We ran r²SCAN + SOC on electron carriers in B2S3 (diboron trisulfide) (P2_1/c, no. 14) and found that its Seebeck coefficient S at T = 900 K and doping concentration 1e+18 cm⁻³ is -635 μV/K, its Seebeck coefficient S at T = 900 K and doping concentration 1e+19 cm⁻³ is -437 μV/K, its Seebeck coefficient S at T = 900 K and doping concentration 1e+20 cm⁻³ is -241 μV/K and its Seebeck coefficient S at T = 900 K and doping concentration 1e+21 cm⁻³ is -70 μV/K.
When Cu2ZnSiTe3S (Cm, no. 8) is calculated with r²SCAN, the 1D u_rms(Cu) at 298 K is 0.123 Å, the 1D u_rms(Zn) at 298 K is 0.117 Å, the 1D u_rms(Si) at 298 K is 0.092 Å, the 1D u_rms(Te) at 298 K is 0.096 Å and the 1D u_rms(S) at 298 K is 0.096 Å.
We ran r²SCAN+rVV10 with HSE06 band edges on interstitial O in α-Bi2O2(SeO3) (Aem2) (remark: further charges may be stable) and found that its transition level (0/-2) above E_v is 1.98 eV and its transition level (0/-2) below E_c is 2.08 eV.
When Ti2Cu2Au (P4/mbm, no. 127) is calculated with r²SCAN, the principal component of the electric field gradient at the gold site is 29.7 ×10²¹ V/m², the (V_xx − V_yy)/V_zz at the Au site is 0.00, the magnitude of e²qQ/h at the Au site is 393 MHz and the position of the highest-frequency peak in the gold NQR spectrum is 196 MHz.
We ran evGW0 on BaV2O5(SeO3) (Pnma) (on the r2SCAN structure) and found that its calculated smallest direct band-gap energy E_g,dir is 3.93 eV. Experimentally, it has a band gap of 2.13 eV (powder, UV-vis diffuse reflectance).
We ran r²SCAN on CoRh4Ga3 (Pmmm, no. 47) and found that its D(E_F) is 0.29 per eV per atom.
When gamma-silver tungsten oxide (Fd-3m, no. 227) (r2SCAN-optimized structure) is calculated with G0W0 from r²SCAN, plus r²SCAN's shift by spin-orbit coupling, the calculated band gap is 3.8 eV. In experiments on it, the band gap is 3.21 eV (powder, diffuse reflectance).
When In3Al (R-3m, no. 166) is calculated with r²SCAN, the convex hull distance ΔE_hull is 131 meV atom⁻¹.
We ran r²SCAN on Ti4IrAl (C2/m, no. 12) and found that its principal component of the electric field gradient at the iridium site is 12.8 ×10²¹ V/m², its (V_xx − V_yy)/V_zz at the Ir site is 0.90, its magnitude of e²qQ/h at the Ir site is 252 MHz and its position of the highest-frequency peak in the iridium NQR spectrum is 142 MHz.
We ran HSE on a vacancy on the sulfur sublattice (V_S) in Bi2AsS2 (C2/m, no. 12) (Wyckoff site 4i, x = 0.33, y = 0, z = 0.42) (remark: further charges may be stable) and found that its transition level (+2/0) above E_v is 0.02 eV and its transition level (+2/0) below E_c is 0.65 eV.
We ran r²SCAN on SrAuAl2 (Cmcm, no. 63) and found that its principal component of the electric field gradient at the gold site is -10.6 ×10²¹ V/m² and its (V_xx − V_yy)/V_zz at the Au site is 0.86.
We ran r²SCAN on Ni4AuGa (C2/m) and found that its T_Curie is 135 K, its spin-wave stiffness constant D is 512 meV Å² and its A_exch is 4.5 pJ/m.